Calculated properties

monoclinic CsVTe2 (C2/c) by v2-sregTM -> total magnetic moment per atom 0.50 Bohr magnetons per atom
cubic BaFeO3 (Pm-3m), -0.75% (001) biaxial strain by HSE06 -> total magnetic moment per atom 0.80 Bohr magnetons per atom [measured: unstrained BaFeO3 (cubic perovskite, Pm-3m): saturation moment per atom = 0.7 μB (powder, in a saturating field, magnetisation)]
trigonal NaFeO6Cl (P312) by r²SCAN -> total magnetic moment per atom 0.22 Bohr magnetons per atom
PtTiCuAl (P42/mmc) by r²SCAN -> total magnetic moment per atom 0.21 Bohr magnetons per atom
cubic NbNiCuAl (F-43m), cell parameters taken from ZrNiCuAl by PBEsol -> total magnetic moment per atom 0.00 Bohr magnetons per atom
VCrIr3Mn3 (P-6m2), +2% uniaxial strain along [11-20], other dimensions held by r²SCAN (remark: doubtful) -> total magnetic moment per atom 0.82 Bohr magnetons per atom
cubic AuNi3 (Pm-3m), cell parameters taken from AuCu3 by r²SCAN+SOC -> total magnetic moment per atom 0.53 Bohr magnetons per atom [measured: unstrained Ni0.75Au0.25 (alloy, Fm-3m): saturation moment per atom = 0.32 μB (quenched solid solution, from saturation magnetisation extrapolated to 0 K)]
orthorhombic VCu2 (Cmcm), cell parameters taken from VAu2 by r²SCAN -> total magnetic moment per atom 0.00 Bohr magnetons per atom
orthorhombic Rb2VCl3F (Immm), +1.6% axial strain in the [001] direction by mBEEF (remark: not the ground state) -> total magnetic moment per atom 0.43 Bohr magnetons per atom
cubic Nd3SrN (Pm-3m) by HISS -> total magnetic moment per atom 2.37 Bohr magnetons per atom
rhombohedral LaFeO3 (R-3c), at 5 GPa by HSE06 -> total magnetic moment per atom 1.00 Bohr magnetons per atom [measured: LaFeO3 (orthorhombic perovskite, Pnma) at ambient pressure: saturation moment per atom = 0.0088 μB (single crystal, in a saturating field, weak ferromagnetic moment of canted antiferromagnet, bulk)]
monoclinic PtMnSe4 (P2/m) by r²SCAN (remark: not the ground state) -> total magnetic moment per atom 0.51 Bohr magnetons per atom
Y3CoNi2 (P4/mmm) by PBEsol -> total magnetic moment per atom 0.07 Bohr magnetons per atom
D019 Fe3Sn (P63/mmc) by PBEsol+SOC -> total magnetic moment per atom 1.75 Bohr magnetons per atom [measured: net moment = 1.7 μB/atom (at 2 K, by SQUID magnetometry, on a single crystal)]
cubic Ni4SnSiO8 (F-43m) by AM05+SOC -> total magnetic moment per atom 0.57 Bohr magnetons per atom
V2S3Se (Pm), on the lattice of Mo2S3Se by r²SCAN+D3(BJ) -> total magnetic moment per atom 0.33 Bohr magnetons per atom
trigonal CrTiSi3C5 (P3m1), -0.5% (0001) biaxial strain by LDA -> total magnetic moment per atom 0.20 Bohr magnetons per atom
cubic WMnMoAl (F-43m) by PBEsol -> total magnetic moment per atom 0.45 Bohr magnetons per atom
Ir2NiAg2 (R-3m) by r²SCAN -> total magnetic moment per atom 0.12 Bohr magnetons per atom
L10 FePt (P4/mmm) by LDA -> total magnetic moment per atom 1.58 Bohr magnetons per atom [measured: net moment = 1.7 μB/atom]
trigonal CsNaCrCl6 (P312), cell parameters taken from CsNaMoCl6 by r²SCAN -> total magnetic moment per atom 0.22 Bohr magnetons per atom
cubic Mn2CoAl (F-43m), +3% [110]/[001] shear strain by r²SCAN+rVV10 (remark: doubtful: the run may have ended in a false, metastable or unconverged electronic or spin state) -> total magnetic moment per atom 2.00 Bohr magnetons per atom [measured: unstrained Mn2CoAl (F-43m): saturation moment per atom = 0.4825 μB (polycrystal, spontaneous magnetisation from isotherms at 2 K up to 10 T)]
cubic CrIr3 (Pm-3m) by TASK (remark: doubtful) -> total magnetic moment per atom 0.37 Bohr magnetons per atom
monoclinic CaMn2Bi2 (P2_1/m) by r²SCAN (remark: not the ground state) -> total magnetic moment per atom 1.69 Bohr magnetons per atom